At the r2SCAN+U level, Li4Co5O10 (space group C2/m) shows a formation energy of -1.6 eV per atom.
At the r2SCAN level, RbCuF4 (space group I4/mcm) shows a formation energy of -2.2 eV per atom.
At the HSE06 level, Y2ZnS4 (space group Fd-3m) shows a formation energy of -1.9 eV per atom.
At the r2SCAN level, V5W5Ge2C8 (space group R3m) shows a magnetic moment of 0.0 μB per atom.
At the PBE level, RbAgHfTe3 (space group P21/m) shows a volume of 34 Å³ per atom. In experiments on RbAgHfTe3 (P21/m), the volume is 31.51 Å³/atom (diffraction).
According to r2SCAN, Tl3Bi2Mn2Cl13 (space group P1) has a largest atomic moment of 4.40 μB, a magnetisation of 0.00 T and a lead of parallel spins over the best other order of -1 meV per magnetic atom.
According to rev-vdW-DF2, Ge2H3ICl2 (space group P1) has a density of 3.13 g/cm³.
At the r2SCAN+rVV10 level, rock-salt YP shows a volume of 23 Å³ per atom. Experiment gives it a volume of 22.69 Å³/atom (diffraction).
According to PBEsol, MnPt2(CN)4 (space group P-1) has a formation energy of 0.3 eV per atom.
According to r2SCAN, Li2IrP (space group P63/mmc) has a formation energy of -0.6 eV per atom.
According to DD-r2SCANH with spin-orbit coupling, Ba3Cu2S2F4 (space group Fmmm) has a theoretical band gap of 4.0 eV.
At the r2SCAN level, InAlCl4 (space group Pnma) shows an electronic permittivity by r2SCAN of 3.15.
According to r2SCAN+U, Pb2MnWO6 (space group Fm-3m) has a volume of 13 Å³ per atom.
At the r2SCAN level, Sr2Eu2Bi2O (space group I4/mmm) shows a magnetic moment of 2.0 μB per atom.
According to r2SCAN+rVV10, K2CrCl4 (space group P21/c) has a volume of 27 Å³ per atom.
At the HSE06 level, K4Zr3Sn2S10 (space group C2) shows a theoretical band gap of 1.3 eV.
According to r2SCAN+U, Fe3F8 (space group Amm2) has a volume of 14 Å³ per atom.
According to r2SCAN, Ir6Al7Si5 (space group Cm) (without spin polarization) has a density of 9.31 g/cm³, a cohesive energy of 5.79 eV/atom and a states at Fermi level of 0.255 per eV per atom.
According to r2SCAN, CaNi2Be2 (space group I4/mmm) has a density of 4.31 g/cm³, a cohesive energy of 3.84 eV/atom and a states at Fermi level of 0.386 per eV per atom.
According to r2SCAN+U+rVV10, Tl2NbVBr6 (space group P21/m) has a largest atomic moment of 2.47 μB and a magnetisation of 0.00 T.
At the an optimally tuned hybrid (PBE-based, with a spin-orbit correction) level, Cs2NaTlF6 (space group Fm-3m) shows a theoretical excess of the least direct gap over the band gap, by the optimally tuned hybrid of 0.00 eV.
According to r2SCAN+U, Y3Fe2B3O12 (space group Ia-3d) has a volume of 10 Å³ per atom.
At the PBE level, Ba3Ta2O8 (space group R-3m) shows a formation energy of -3.0 eV per atom.
At the HSEsol level, Cu2MgSiTe4 (space group I-4) shows a volume of 27 Å³ per atom.